DFT results

According to r²SCAN, tetragonal Cr3MnAl2 (space group P4/mmm, #123) has a ΔH_f of -0.14 eV per atom.

At the r²SCAN level, tetragonal BiZr2O2 (space group I4/mmm, #139) shows a ΔH_f of -2.37 eV per atom.

At the r²SCAN level, orthorhombic Zn2TiON2 (space group Cmc2_1, #36) shows a ΔH_f of -1.25 eV per atom.

According to r²SCAN, alpha-NbO2 has a ΔH_f of -2.79 eV per atom. In experiments on it, the formation enthalpy is -796 kJ/mol (298 K, thermochemical tables).

According to r2SCANh, hexagonal CdMoN2 (space group P6_3mc, #186) has a ΔH_f of -0.15 eV per atom.

According to r2SCAN+rVV10, tetragonal Sc3HfO (space group P4/mmm, #123) has a ΔH_f of -1.18 eV per atom.

At the r²SCAN level, rhombohedral LaPaS4 (space group R-3m, #166) shows a ΔH_f of -2.14 eV per atom.

At the r²SCAN level, tetragonal Zr4NiP (space group P4/mcc, #124) shows a ΔH_f of -0.70 eV per atom.

According to r2SCAN+rVV10, monoclinic InTi3Se6 (space group Cm, #8) has a ΔH_f of -1.17 eV per atom.

According to r²SCAN, hexagonal HfReSi (space group P-62m, #189) has a ΔH_f of -0.84 eV per atom.

At the r²SCAN level, orthorhombic Ra2IrO5 (space group Pnma, #62) shows a ΔH_f of -1.98 eV per atom.

At the r²SCAN level, monoclinic AgGaGe2Se6 (space group Cc, #9) shows a ΔH_f of -0.40 eV per atom.